Simulation summary

At the PBEsol level, substitutional beryllium on the zinc site in chalcopyrite zinc germanium arsenide (1 out of 8) shows a theoretical max. energy gap near E_F of 0.323 eV and a theoretical HOMO-LUMO gap of 0.323 eV. When undoped ZnGeAs2 (I-42d) is measured, the band gap is 1.15 eV.
At the HSE12s level, substitutional arsenic on the bismuth site (6-fold site) in Bi₃SbO₇ [#2] (1 out of 12) shows a theoretical max. energy gap near E_F of 3.790 eV and a theoretical HOMO-LUMO gap of 3.790 eV. Measurements on undoped Bi3SbO7 (P-1) find a band gap of 2.71 eV (powder, UV-vis diffuse reflectance).
According to HSE06, sodium copper zirconium fluoride (NaCuZr₂F₁₁) [#2] (remark: doubtful) has a theoretical max. energy gap near E_F of 5.089 eV.
At the revPBE0 level, CsMnCl₃ (cesium manganese chloride) [#221] shows a theoretical max. energy gap near E_F of 6.279 eV, a theoretical HOMO-LUMO gap of 6.279 eV and a largest atomic spin magnetic moment of 4.506 Bohr magnetons.